When Ca1 Cs1 S4 V1 (space group P2_1/m) is calculated with r2SCAN+rVV10 shifted to the HSE06 gap, the long-wavelength refractive index is 2.31, the clamped-ion dielectric permittivity ε(∞) is 5.33, the refractive index at 589 nm is 2.54, the birefringence in the long-wavelength limit is 0.076, the birefringence (λ = 589 nm) is 0.120 and the direct absorption onset at α = 1 μm⁻¹ is 2.72 eV.
We ran r2SCAN shifted to the HSE06 gap on Ge1 Li2 Pb1 S2 Se2 (space group C2) and found that its long-wavelength refractive index is 2.63, its clamped-ion dielectric permittivity ε(∞) is 6.90, its refractive index at 589 nm is 2.90, its birefringence in the long-wavelength limit is 0.087, its birefringence (λ = 589 nm) is 0.164 and its direct absorption onset at α = 1 μm⁻¹ is 2.83 eV.
We ran r2SCAN+rVV10 shifted to the HSE06 gap on As2 Au2 K3 Rb1 (space group Pm) and found that its long-wavelength refractive index is 2.65, its clamped-ion dielectric permittivity ε(∞) is 7.04, its refractive index at 589 nm is 3.36, its birefringence in the long-wavelength limit is 0.598, its birefringence (λ = 589 nm) is 0.955 and its direct absorption onset at α = 1 μm⁻¹ is 2.07 eV.
When Cu9 H2 O20 P4 (space group P-1) is calculated with r2SCAN shifted to the HSE06 gap, the long-wavelength refractive index is 1.87, the clamped-ion dielectric permittivity ε(∞) is 3.51, the refractive index at 589 nm is 1.93, the birefringence in the long-wavelength limit is 0.132, the birefringence (λ = 589 nm) is 0.160 and the V-number is 19.
We ran r2SCAN shifted to the HSE06 gap on Cr1 S6 Sc1 Y2 (space group P2_1/c) and found that its long-wavelength refractive index is 2.75, its clamped-ion dielectric permittivity ε(∞) is 7.56, its refractive index at 589 nm is 3.11, its birefringence in the long-wavelength limit is 0.086, its birefringence (λ = 589 nm) is 0.222 and its direct absorption onset at α = 1 μm⁻¹ is 2.20 eV.
When Cu2 N4 Sr5 (space group P4/ncc) is calculated with r2SCAN shifted to the HSE06 gap, the long-wavelength refractive index is 2.74, the clamped-ion dielectric permittivity ε(∞) is 7.51, the refractive index at 589 nm is 2.64, the birefringence in the long-wavelength limit is 0.058, the birefringence (λ = 589 nm) is 0.933 and the direct absorption onset at α = 1 μm⁻¹ is 0.81 eV.
When Mg2SBr2 (space group R-3m) is calculated with r2SCAN+rVV10 shifted to the HSE06 gap, the long-wavelength refractive index is 1.99, the clamped-ion dielectric permittivity ε(∞) is 3.96, the refractive index at 589 nm is 2.04, the birefringence in the long-wavelength limit is 0.023, the birefringence (λ = 589 nm) is 0.027 and the V-number is 30.
When Bi1 Na2 O4 Sc1 (space group P2/m) is calculated with r2SCAN shifted to the HSE06 gap, the long-wavelength refractive index is 2.11, the clamped-ion dielectric permittivity ε(∞) is 4.46, the refractive index at 589 nm is 2.19, the birefringence in the long-wavelength limit is 0.200, the birefringence (λ = 589 nm) is 0.214 and the V-number is 19.
We ran r2SCAN shifted to the HSE06 gap on Cr2 K2 Pu1 S6 (space group C2/m) and found that its long-wavelength refractive index is 2.38, its clamped-ion dielectric permittivity ε(∞) is 5.66, its refractive index at 589 nm is 2.61, its birefringence in the long-wavelength limit is 0.341, its birefringence (λ = 589 nm) is 0.566 and its direct absorption onset at α = 1 μm⁻¹ is 2.32 eV.
When clinopyroxene ZnSiO3 (space group C2/c) is calculated with r2SCAN shifted to the HSE06 gap, the long-wavelength refractive index is 1.69, the clamped-ion dielectric permittivity ε(∞) is 2.86, the refractive index at 589 nm is 1.71, the birefringence in the long-wavelength limit is 0.041, the birefringence (λ = 589 nm) is 0.043 and the V-number is 67. Experiment gives ZnSiO3 (amorphous) a refractive index of 1.65 (at 589 nm).
We ran r2SCAN+rVV10 shifted to the HSE06 gap on Cs2 Se3 Si1 (space group C2/m) and found that its long-wavelength refractive index is 2.02, its clamped-ion dielectric permittivity ε(∞) is 4.07, its refractive index at 589 nm is 2.10, its birefringence in the long-wavelength limit is 0.124, its birefringence (λ = 589 nm) is 0.151 and its V-number is 17.
We ran r2SCAN+rVV10 shifted to the HSE06 gap on P1 S4 Sn1 Tl1 (space group Pna2_1) and found that its long-wavelength refractive index is 2.71, its clamped-ion dielectric permittivity ε(∞) is 7.34, its refractive index at 589 nm is 2.99, its birefringence in the long-wavelength limit is 0.052, its birefringence (λ = 589 nm) is 0.056 and its direct absorption onset at α = 1 μm⁻¹ is 2.51 eV.
When F5 Li1 Sn1 (space group C2/c) is calculated with r2SCAN shifted to the HSE06 gap, the long-wavelength refractive index is 1.39, the clamped-ion dielectric permittivity ε(∞) is 1.94, the refractive index at 589 nm is 1.40, the birefringence in the long-wavelength limit is 0.014, the birefringence (λ = 589 nm) is 0.014 and the V-number is 84.
When half-Heusler ThNiSn is calculated with r2SCAN shifted to the HSE06 gap, the long-wavelength refractive index is 4.97, the clamped-ion dielectric permittivity ε(∞) is 24.7, the refractive index at 589 nm is 3.57, the direct absorption onset at α = 1 μm⁻¹ is 0.63 eV, the computed onset energy in excess of the band gap Eg is 0.06 eV and the direct absorption onset at α = 10 μm⁻¹ is 0.95 eV.
We ran r2SCAN+U shifted to the HSE06 gap on Tl2Co(SO4)2·6H2O Tutton salt and found that its long-wavelength refractive index is 1.64, its clamped-ion dielectric permittivity ε(∞) is 2.68, its refractive index at 589 nm is 1.66, its birefringence in the long-wavelength limit is 0.011, its birefringence (λ = 589 nm) is 0.012 and its V-number is 49. In the lab, Tl2Co(SO4)2·6H2O (P21/c) shows a refractive index of 1.599 (powder, at 589 nm, least principal value, grain immersion in white light) and a size of the birefringence of 0.0229 (monoclinic Tutton's salt, single crystal, at 589 nm).
We ran r2SCAN+U shifted to the HSE06 gap on Cr1 F6 In3 (space group Fm-3m) and found that its long-wavelength refractive index is 2.10, its clamped-ion dielectric permittivity ε(∞) is 4.43, its refractive index at 589 nm is 2.29, its direct absorption onset at α = 1 μm⁻¹ is 3.19 eV, its computed onset energy in excess of the band gap Eg is 0.70 eV and its direct absorption onset at α = 10 μm⁻¹ is 3.26 eV.
We ran r2SCAN shifted to the HSE06 gap on Sm7VO4Se8 (space group Pbam) and found that its long-wavelength refractive index is 2.39, its clamped-ion dielectric permittivity ε(∞) is 5.73, its refractive index at 589 nm is 2.50, its birefringence in the long-wavelength limit is 0.158, its birefringence (λ = 589 nm) is 0.195 and its direct absorption onset at α = 1 μm⁻¹ is 3.27 eV.
We ran r2SCAN+U shifted to the HSE06 gap on Ca1 Fe3 O12 Ti4 (space group Im-3) and found that its long-wavelength refractive index is 2.43, its clamped-ion dielectric permittivity ε(∞) is 5.89, its refractive index at 589 nm is 2.65, its direct absorption onset at α = 1 μm⁻¹ is 2.34 eV, its computed onset energy in excess of the band gap Eg is 0.32 eV and its direct absorption onset at α = 10 μm⁻¹ is 2.77 eV.
We ran r2SCAN+rVV10 shifted to the HSE06 gap on Ba1 Br6 Na1 Np1 (space group P-31c) and found that its long-wavelength refractive index is 1.72, its clamped-ion dielectric permittivity ε(∞) is 2.97, its refractive index at 589 nm is 1.75, its birefringence in the long-wavelength limit is 0.025, its birefringence (λ = 589 nm) is 0.030 and its V-number is 37.
We ran r2SCAN shifted to the HSE06 gap on Bi4 Mg1 O9 (space group P2/c) and found that its long-wavelength refractive index is 2.32, its clamped-ion dielectric permittivity ε(∞) is 5.38, its refractive index at 589 nm is 2.49, its birefringence in the long-wavelength limit is 0.150, its birefringence (λ = 589 nm) is 0.177 and its direct absorption onset at α = 1 μm⁻¹ is 2.58 eV.
When Bi1 Cu1 Se2 (space group Pnma) is calculated with r2SCAN+rVV10 shifted to the HSE06 gap, the long-wavelength refractive index is 3.78, the clamped-ion dielectric permittivity ε(∞) is 14.3, the refractive index at 589 nm is 4.71, the birefringence in the long-wavelength limit is 0.151, the birefringence (λ = 589 nm) is 0.617 and the direct absorption onset at α = 1 μm⁻¹ is 1.40 eV.
When SrFeF5 (space group C2/c) is calculated with r2SCAN+U shifted to the HSE06 gap, the long-wavelength refractive index is 1.46, the clamped-ion dielectric permittivity ε(∞) is 2.14, the refractive index at 589 nm is 1.48, the birefringence in the long-wavelength limit is 0.031, the birefringence (λ = 589 nm) is 0.035 and the V-number is 48.
When Ca1 F10 Ti2 (space group C2) is calculated with r2SCAN shifted to the HSE06 gap, the long-wavelength refractive index is 1.50, the clamped-ion dielectric permittivity ε(∞) is 2.24, the refractive index at 589 nm is 1.51, the birefringence in the long-wavelength limit is 0.112, the birefringence (λ = 589 nm) is 0.120 and the V-number is 46.
We ran r2SCAN+U shifted to the HSE06 gap on MgMn3O(PO4)3 (space group P21/m) and found that its long-wavelength refractive index is 1.85, its clamped-ion dielectric permittivity ε(∞) is 3.44, its refractive index at 589 nm is 1.91, its birefringence in the long-wavelength limit is 0.161, its birefringence (λ = 589 nm) is 0.192 and its V-number is 17.